Si2 Ti1 Zr1 [Pmc2_1, no. 26] (+2% uniaxial strain parallel to [001]) was studied in PET-OMat-S (machine-learned potential), where its volume equals 16.6 Å³/atom. Within revPBE, D03 Fe3Ga [Fm-3m] (no spin) is found to have a volume of 11.6 Å³/atom. In the lab, Fe3Ga (Pm-3m) shows a volume of 12.67 Å³/atom (diffraction). N4 Si2 Zr1 [Pm, no. 6] (+2% uniaxial strain parallel to [100]) was studied in GFN1-xTB (tight binding) (remark: doubtful: it relaxed to a cell whose proportions differ from the given one's by over 8%), where its volume equals 12.3 Å³/atom. Mo1 Ti1 [Pm-3m, no. 221] was studied in MACE-MPA-0 (machine-learned potential), where its volume equals 15.9 Å³/atom. B4 Mn1 Nb1 [Pmmm, no. 47] was studied in PET-OMat-S (machine-learned potential), where its volume equals 8.7 Å³/atom. Within PET-MAD-S 1.6 (machine-learned potential), Mo3 N4 W1 [P-3m1, no. 164] (+1% uniaxial strain parallel to [1-100]) is found to have a volume of 10.0 Å³/atom. Within DFT-LDA, matlockite (PbFCl) [P4/nmm] is found to have a volume of 19.3 Å³/atom. Experimentally, it has a volume of 20.40 Å³/atom (diffraction). omega-Mo was studied in DFT-LDA, where its volume equals 15.4 Å³/atom. When Mo (Im-3m) is measured, the volume is 15.57 Å³/atom (diffraction). Within PW91, Cd4 Se1 Te3 [Cm, no. 8] ((100) in-plane biaxial strain of +2.4%) is found to have a volume of 35.6 Å³/atom. Li2 Nb2 O7 Sr1 [I4/mmm, no. 139] was studied in MACE-MPA-0 (machine-learned potential), where its volume equals 12.4 Å³/atom. Measurements on it find a volume of 11.76 Å³/atom (diffraction). Within PET-MAD-S 1.6 (machine-learned potential), Pd1 Pt1 Si2 [Pmn2_1, no. 31] (+1% uniaxial strain parallel to [010]) is found to have a volume of 15.0 Å³/atom. Co3 Ge1 Nb3 Si2 Sn1 [Pm, no. 6] (+2% uniaxial strain parallel to [100]) was studied in r2SCAN meta-GGA, where its volume equals 15.6 Å³/atom. Within PET-MAD-S 1.6 (machine-learned potential), Mn1 P2 V1 [Pmn2_1, no. 31] is found to have a volume of 12.2 Å³/atom. Al2 P1 Sb1 [P3m1, no. 156] was studied in r2SCAN meta-GGA, where its volume equals 24.7 Å³/atom. Au4 Ba1 S6 [R-3m, no. 166] was studied in DFT-LDA, where its volume equals 30.8 Å³/atom. Ag1 La1 Pb1 Sb1 [P4/nmm, no. 129] ((110) in-plane biaxial strain of +3%) was studied in DFT-LDA, where its volume equals 26.6 Å³/atom. Within Stillinger-Weber (force field), wurtzite HgS is found to have a volume of 25.1 Å³/atom. Measurements on HgS (F-43m) find a volume of 25.05 Å³/atom (diffraction). In1 S1 [Fm-3m, no. 225] was studied in PET-OMat-S (machine-learned potential), where its volume equals 23.0 Å³/atom. As measured, In1 S1 (Pnnm) has a volume of 23.29 Å³/atom (diffraction). Within r2SCAN meta-GGA, Ba2TiSnO6 [P4/mmm] (+1% biaxial strain in the (001) plane) is found to have a volume of 13.7 Å³/atom. CuAl5 [Amm2] was studied in MACE-MPA-0 (machine-learned potential), where its volume equals 15.6 Å³/atom. Within DFT (PBE), Fe1 Ni1 Pd1 Pt1 [Pmm2, no. 25] is found to have a volume of 13.7 Å³/atom. Within PBE+U, Al2 Eu5 Ru3 [I2_13, no. 199] is found to have a volume of 25.5 Å³/atom. Within PET-OMat-S+D3(BJ) (machine-learned potential), Ge1 S1 Se1 [P6_3mc, no. 186] is found to have a volume of 21.2 Å³/atom. Within DFT (PBE), C1 Fe1 O2 Sr1 [P4/mmm, no. 123] (spin-restricted) is found to have a volume of 11.6 Å³/atom.